MgGa2 (space group Cmcm, No. 63) by anisotropic Eliashberg theory in PBEsol => anisotropic Eliashberg Tc 5.2 K
Th2PoTe (space group Fm-3m) by anisotropic Eliashberg theory in PBEsol => anisotropic Eliashberg Tc 0.0 K
Nb4W (space group Fmmm, No. 69) by anisotropic Eliashberg theory in PBEsol => anisotropic Eliashberg Tc 7.7 K
BaSr2 (space group I4/mmm) by anisotropic Eliashberg theory in PBEsol => anisotropic Eliashberg Tc 0.0 K
ZrTiAs (space group I4/mmm, No. 139) by anisotropic Eliashberg theory in PBEsol => anisotropic Eliashberg Tc 0.0 K
CaPd3 (space group Pm-3m, No. 221) by anisotropic Eliashberg theory in PBEsol => anisotropic Eliashberg Tc 0.0 K
Li2PdSi2 (space group I4_1/amd, No. 141) by anisotropic Eliashberg theory in PBEsol => anisotropic Eliashberg Tc 0.7 K
Nb5W (space group Cmmm, No. 65) by anisotropic Eliashberg theory in PBEsol => anisotropic Eliashberg Tc 8.9 K
LuScS2 (space group R-3m, No. 166) by anisotropic Eliashberg theory in PBEsol => anisotropic Eliashberg Tc 5.4 K
LaPtGa3 (space group I4mm, No. 107) by anisotropic Eliashberg theory in PBEsol => anisotropic Eliashberg Tc 0.9 K
LiAl3 (space group P6_3/mmc, No. 194) by anisotropic Eliashberg theory in PBEsol => anisotropic Eliashberg Tc 1.3 K
TiNb3Hg (space group I4mm, No. 107) by anisotropic Eliashberg theory in PBEsol => anisotropic Eliashberg Tc 6.8 K
Sc3Mg5 (space group Im-3m, No. 229) by anisotropic Eliashberg theory in PBEsol => anisotropic Eliashberg Tc 0.0 K
AuCu3-type LaPd3 by anisotropic Eliashberg theory in PBEsol => anisotropic Eliashberg Tc 0.0 K
AcPtSn (space group P-62m, No. 189) by anisotropic Eliashberg theory in PBEsol => anisotropic Eliashberg Tc 0.0 K
Zr2Sn (space group P4/nmm) by anisotropic Eliashberg theory in PBEsol => anisotropic Eliashberg Tc 0.7 K
B2 TiBe by anisotropic Eliashberg theory in PBEsol => anisotropic Eliashberg Tc 0.0 K
PtTe (space group R-3m, No. 166) by anisotropic Eliashberg theory in PBEsol => anisotropic Eliashberg Tc 0.4 K [observed: superconducting temperature = 0.57 K (by resistivity, susceptibility and heat capacity, on single crystals)]
Ti2MoB2 (space group P4/mbm, No. 127) by anisotropic Eliashberg theory in PBEsol => anisotropic Eliashberg Tc 0.3 K
LaTh2Sb3 (space group P-3m1, No. 164) by anisotropic Eliashberg theory in PBEsol => anisotropic Eliashberg Tc 0.0 K
LiScSi (space group P4/nmm) by anisotropic Eliashberg theory in PBEsol => anisotropic Eliashberg Tc 0.0 K
Ti2NbC3 (space group P6_3/mmc, No. 194) by anisotropic Eliashberg theory in PBEsol => anisotropic Eliashberg Tc 12.5 K
TbSc4S5 (space group I4/m, No. 87) by anisotropic Eliashberg theory in PBEsol => anisotropic Eliashberg Tc 7.0 K
Zr4CN3 (space group R-3m, No. 166) by anisotropic Eliashberg theory in PBEsol => anisotropic Eliashberg Tc 5.2 K